Compound  Space group  System  lab value  Theory  Remark  Result
HfSnSe3Te  P3m1  Cl dopant on a Se site (site 1 of 3), Cl doping level: 8.33%  -  PBE+D3(BJ)  -  DOS near EF (about ±0.4 eV) 0.243 states/eV per atom
VSnS4  P2/m  two-dimensional crystal, 2 monolayers  -  DFT-LDA  -  net magnetic moment μ 0.09 μ_B/atom
alpha-MoO3  Pnma  sheet, 1 layer  MoO3 (orthorhombic alpha-MoO3, Pnma): smallest direct gap 3.2 eV (nanostructure, diffuse reflectance spectroscopy)  r2SCAN+rVV10  -  theoretical Eg (direct) 2.885 eV
GaAl2PAs2  Imm2  (010) surface, thickness t = 6.0 Å  -  HSE06@PBE  -  theoretical energy band gap 1.12 eV
NiAs-type PtSn  P63/mmc  (10-10) surface, 7.1 Å film  -  GGA-PBEsol  -  DOS near EF (about ±0.2 eV) 0.506 states/eV per atom
HfSn3Se3S5  -  two-dimensional crystal  -  GGA-PBE  -  ionisation energy 6.18 eV
ScAlSe3  P3m1  -  -  MACE-MPA-0+D3(BJ) (machine-learned potential)  -  ΔEf -1.27 eV/atom
TiMoS3Te  P3m1  -  -  PBE+D3(BJ)  doubtful  spin polarization near the Fermi level 3.48 %
Hf2Sn2TeS3Se4  -  sheet  -  DFT-LDA  doubtful  E_vac − E_CBM 6.00 eV
TiSnS3Te  P3m1  neutral Te self-interstitial, simulation box of 24 atoms  -  PBE+D3(BJ)  -  maximum host-atom displacement 0.427 Å
InGa3S4  P3m1  neutral Ga vacancy (site 2 of 3), 32-atom cell, from the pure elements  -  PBE+D3(BJ)  -  formation energy E_f 3.46 eV
GeSi11  Cm  neutral missing Si atom (site 9 of 11), simulation box of 36 atoms  -  PBE0  -  total spin magnetic moment of the cell 2 Bohr magnetons; largest atomic spin magnetic moment 0.184 Bohr magnetons
TaSTe  I-4m2  neutral missing Te atom, simulation box of 24 atoms  -  GGA-PBEsol  doubtful  DOS near EF (about ±0.4 eV) 0.505 states/eV per atom
FeSi2  Fm-3m  (111) surface, 15.6 Å film  -  RPBE  -  DOS near EF (about ±0.2 eV) 0.875 states/eV per atom; largest atomic spin magnetic moment 0.011 Bohr magnetons
ordered Ge0.5Si0.5C  P-6m2  Bi dopant on a Ge site, 1/9 substitution  -  DFT-LDA  doubtful: it includes the strain energy of another functional's geometry  ΔE_sub 3.97 eV
NiClI  R3m  two-dimensional crystal, 3 monolayers  -  DFT-LDA  -  largest atomic spin magnetic moment 1.177 Bohr magnetons
Ga2Al3B3N8  Pm  -  -  PET-OMAD-S (machine-learned potential)  -  V/N 8.8 Å^3/atom
CdHgPI  Pmm2  neutral missing I atom, 32-atom cell, chemical potentials of the pure elements  -  DFT-LDA  doubtful: it includes the strain energy of another functional's geometry  formation energy E_f 3.20 eV
ScTaGaAl  Pmm2  (110) surface, thickness t = 4.7 Å  -  GGA-PBE  doubtful: it includes the strain energy of another functional's geometry  specific surface energy 1.40 J/m²
Ge11Si  P3m1  neutral Si-on-Ge antisite defect (site 8 of 11), Si-rich environment, 48 atoms per supercell  -  r²SCAN  doubtful: it includes the strain energy of another functional's geometry  formation energy E_f 0.14 eV
InGaS3  R3c  (11-20) surface, thickness t = 12.7 Å  bulk InGaS3 (P61): band gap 2.73 eV (imaging spectroscopic ellipsometry)  HSE06@PBE  doubtful: the cells may differ in a second way, such as a distortion that only some of them made, so their differences needn't come from the stated change  theoretical Eg (direct) 2.411 eV
TiMo  Cmmm  (010) surface, thickness t = 7.0 Å  -  GGA-PBE  -  average nearest-neighbor distance 2.679 Å; film thickness measured between the outermost atomic centers 4.665 Å; shortest interatomic distance d_min 2.676 Å
Hf2ZrC3  Immm  (001) surface, thickness t = 19.8 Å  -  optB88-vdW  doubtful: it includes the strain energy of another functional's geometry  specific surface energy 3.83 J/m²
MoTaS2Se2  P3m1  As dopant on a S site (next to 3 Ta), 1/8 substitution  -  rev-vdW-DF2  -  DOS near EF (about ±0.4 eV) 0.379 states/eV per atom